DFT results

Pb3Zn2S2Te3 [Imm2] by r2SCAN → directionally averaged hole effective mass (harmonic mean) 0.496 m0
NaHTe [P4/nmm] by r²SCAN+D3(BJ) → E$_{f}$ -0.47 eV/atom
MgCd2ZnO4 [Pmm2] by r²SCAN+D3(BJ) → V/N 13.5 Å³/atom
W3MoSe6Te2 [Pmm2], +4.5% shear strain between [010] and [001] by HSE06@PBE → calculated bandgap energy 1.27 eV
SnSi2O4 [Pmc21] by r2SCAN → E$_{f}$ -2.05 eV/atom
intermetallic Y$_{3}$Ni$_{2}$Au$_{3}$ [P$\bar{6}$2m] by PBEsol → E$_{f}$ -0.70 eV/atom
iridium germanide (IrGe) [P6$_{3}$mc] by SCAN → calculated bandgap energy 0.00 eV [expt.: IrGe (B13, MnP type, Pnma): band gap 0 eV (a metal, no gap)]
RbSeO$_{2}$F [P2$_{1}$/m], (001) biaxial strain, ε = +0.8% by r2SCAN (remark: doubtful) → CBM effective mass 1.20 m0
Ga$_{3}$In$_{2}$As$_{4}$Sb [I$\bar{4}$m2], +2% uniaxial strain parallel to [100] by r2SCAN → unit-cell edge length c 29.52 Å, crystallographic density D$_{x}$ 5.404 g/cc, average nearest-neighbour interatomic distance 2.552 Å, smallest first-neighbour distance of gallium 2.493 Å, longest center-to-vertex distance in the Ga coordination polyhedron 2.519 Å, mean transverse normal strain -0.469 %
copper cobalt chloride (Cu$_{2}$CoCl$_{4}$) [I$\bar{4}$2m] by PBEsol (remark: doubtful: two programs disagree under PBEsol) → calculated bandgap energy 0.36 eV
FeCaSrRaO$_{6}$ [F$\bar{4}$3m] by r2SCAN → crystallographic density D$_{x}$ 6.086 g/cc, average nearest-neighbour interatomic distance 2.096 Å, lattice parameter a 8.202 Å, mean bond length between the Ra site and its 12 nearest neighbours 2.907 Å
Au3In2 [P-3m1] by r2SCAN → lattice parameter a 4.621 Å, unit-cell edge length c 5.738 Å, crystallographic density D$_{x}$ 12.84 g/cc, average nearest-neighbour interatomic distance 2.793 Å, smallest first-neighbour distance of gold 2.770 Å, longest center-to-vertex distance in the Au coordination polyhedron 2.954 Å [expt.: a = 4.537, c = 5.659 Å (X-ray diffraction)]
zirconium titanium carbide (ZrTi$_{2}$C) [Cmmm] by PBEsol → V/N 15.4 Å³/atom
intermetallic Cu$_{5}$Zn$_{4}$Pb [P4/mmm] by HISS → near-Fermi-level density of states (DOS, window half-width ≈ 0.2 eV) 0.223 states/eV per atom
ordered Sc$_{0.2}$Al$_{0.8}$N [Immm], -3.6% biaxial (001) strain at constant perpendicular cell length by r2SCAN → threshold energy for strong absorption (10 per micrometer) 4.466 eV, power reflection coefficient at 589 nm 17.70 %, refractive index n (λ = 589 nm) 2.453, extinction coefficient at 589 nm 0.003, refractive index n (λ = 193 nm) 2.617, extinction coefficient at 193 nm 0.634 [expt.: Sc0.2Al0.8N (wurtzite, P63mc): refractive index 2.124 (film, at 1550 nm, in the basal plane, prism coupling)]
CdCuAgSiTe$_{4}$ [I$\bar{4}$] by PET-OMat-S (machine-learned potential) (remark: without LO-TO splitting) → highest optical phonon frequency at Γ 332 cm^-1